Calculated properties

DFT-LDA gives AlGaAs2 (space group P-3m1) an E$_{form}$ of 0.0 eV per atom.
GGA-PBE predicts that Ta7NbC8 (space group C2/m) (+1% biaxial strain in the (001) plane) has a calculated energy band gap of 0.0 eV.
GFN1-xTB (tight binding) gives 27R-silicon carbide (space group R3m) (biaxial ε$_∥$ = +2%, (0001) plane) a calculated energy band gap of 2.3 eV. Measurements on unstrained SiC (4H, P63mc) find a band gap of 3.2 eV (300 K).
GGA-PBE gives Fe$_4$CoPtNi$_4$ (space group Pm) (biaxial ε$_∥$ = +1.5%, (001) plane) an electronic density of states near the Fermi level (within about 0.2 eV) of 0.837 states/eV per atom, a spin polarisation near the Fermi level of -58.10 %, a highest spin magnetic moment among all atomic sites of 2.841 μ_B, an energy relative to the unstrained structure of 6.171 meV atom⁻¹ and a mean in-plane stress σ$_∥$ (positive = tensile) of 5.395 GPa.
GGA-PBE gives indium oxide (space group Pnma) a V/N of 13 Å3/atom. When In2O3 (R-3c) is measured, the volume is 12.61 Å³/atom (diffraction).
GGA-PBE gives lanthanum silver oxysulfide (space group P3m1) a calculated energy band gap of 0.2 eV.
GGA-PBE gives MnFeTe2 (space group P-3m1) (+0.5% uniaxial strain along [0001]) an a-axis lattice constant of 4.137 Å, a lattice parameter c of 5.352 Å, a crystal density of 7.662 g/cm3, an average nearest-neighbor distance of 2.672 Å, a d$_{min}$(Te–first shell) of 2.670 Å and a longest Te bond length in the first coordination shell of 2.811 Å.
GGA-PBE predicts that a 2D sheet of nickel oxide (isotropic in-plane strain of -2%) has a spin polarisation near the Fermi level of -33.75 %, a highest spin magnetic moment among all atomic sites of 0.741 μ_B and an average in-plane stress (tensile positive) of -4.225 N/m.
GGA-PBEsol predicts that ScTlMo$_2$O$_8$ (space group P$\bar{3}$m1) (-1.2% uniaxial strain parallel to [0001]) has an average strain perpendicular to the loading direction of 0.196 %.
GGA-PBEsol gives ordered Al$_{0.25}$Ga$_{0.75}$As$_{0.25}$P$_{0.75}$ (space group R3m) an a-axis lattice constant of 7.781 Å, a lattice parameter c of 9.526 Å, a crystal density of 4.030 g/cm3 and an average nearest-neighbor distance of 2.375 Å.
LDA+U predicts that AsFe$_2$SbO$_6$ (space group R3m) (remark: not the ground state) has a highest spin magnetic moment among all atomic sites of 4.133 μ_B.
r2SCAN meta-GGA predicts that ordered Ba$_{0.75}$Sr$_{0.25}$MoO$_4$ (space group P1) (biaxial ε$_∥$ = +1.5%, (010) plane) has a longest Sr bond length in the first coordination shell of 2.708 Å and a lattice strain perpendicular to the (010) planes of -1.350 %.
r2SCAN meta-GGA predicts that Pd3P (space group Pnma) (-0.8% uniaxial strain along [010]) has a V/N of 15 Å3/atom. In the lab, unstrained Pd3P (Pnma) shows a volume of 14.35 Å³/atom (diffraction).
r²SCAN+rVV10 predicts that PbCaZr$_2$O$_6$ (space group Cmmm) has a calculated energy band gap of 3.4 eV.
DFT-LDA predicts that L12 AuPd$_3$ has an electronic density of states near the Fermi level (within about 0.2 eV) of 1.310 states/eV per atom.
r²SCAN+D3(BJ) gives NbW3S8 (space group Cm) (-3% uniaxial strain along [010], other dimensions held) an average nearest-neighbor distance of 2.394 Å, a d$_{min}$(W–first shell) of 2.389 Å and a longest W bond length in the first coordination shell of 2.416 Å.
GGA-PBEsol predicts that Cd2ZnSe3 (space group Imm2) has a bulk modulus B of 56 GPa.
r2SCAN meta-GGA gives MnMoN$_2$ (space group P$\bar{6}$m2) (at p = 12 GPa) a V/N of 9 Å3/atom.
GGA-PBEsol predicts that ZnN$_2$O$_6$ (space group Pa$\bar{3}$) (-1.5% uniaxial strain parallel to [111]) has an a-axis lattice constant of 7.469 Å, a crystal density of 3.020 g/cm3, an average nearest-neighbor distance of 1.349 Å, a d$_{min}$(N–first shell) of 1.254 Å, a longest N bond length in the first coordination shell of 1.255 Å and an average strain perpendicular to the loading direction of 0.449 %.
DFT-LDA gives HfTi2VO8 (space group P2) (+1% uniaxial strain along [010]) a longest V bond length in the first coordination shell of 1.922 Å and an average strain perpendicular to the loading direction of -0.437 %.
PBEsol+SOC gives In (space group I4/mmm) a V/N of 26 Å3/atom. When In (I4/mmm) is measured, the volume is 26.14 Å³/atom (diffraction).
revPBE predicts that WFe (space group Cmmm) (+2% uniaxial strain parallel to [001]) has an electronic density of states near the Fermi level (within about 0.4 eV) of 0.727 states/eV per atom and a highest spin magnetic moment among all atomic sites of 2.114 μ_B.
GGA-PBE gives AuCa₂N (space group Fm3̄m) (pressurized to 5 GPa) a calculated energy band gap of 0.2 eV.
SCAN predicts that TiMo3Se3Te5 (space group P3m1) (+3% biaxial strain in the (0001) plane) has an electronic density of states near the Fermi level (within about 0.4 eV) of 0.240 states/eV per atom.
r2SCAN meta-GGA predicts that a sheet of NbSe2 has an electronic density of states near the Fermi level (within about 0.2 eV) of 0.932 states/eV per atom.
rigid-ion Morse (force field) gives ordered Mg$_{0.5}$Zn$_{0.5}$GeO$_3$ (space group R3) (biaxial ε$_∥$ = +3%, (0001) plane) an energy relative to the unstrained structure of 25.02 meV atom⁻¹ and a mean in-plane stress σ$_∥$ (positive = tensile) of 13.05 GPa.
MACE-MPA-0 (machine-learned potential) gives stannite Cu$_2$HgSiTe$_4$ (space group I$\bar{4}$2m) a V/N of 29 Å3/atom.
SevenNet-0 (machine-learned potential) gives LiGa$_2$ (space group P6/mmm) (remark: without LO-TO splitting) an ω$_{max}$(Γ) of 143 cm^-1.
HSEsol gives ZnIn6SnN8 (space group P3m1) (on the lattice of ZnIn6GeN8) a calculated min. direct gap of 0.531 eV.
HSE06@PBE gives a 2D sheet of germanium selenide (using the SnSe cell parameters) a valence band maximum below the vacuum level of 5.6 eV.
GGA-PBE predicts that Ni$_7$Al$_2$Ga$_2$ (space group P$\bar{6}$m2) has an E$_{form}$ of -0.4 eV per atom.
WC gives WMo$_6$ (space group Fmmm) (biaxial ε$_∥$ = -3%, (010) plane) an electronic density of states near the Fermi level (within about 0.2 eV) of 0.575 states/eV per atom.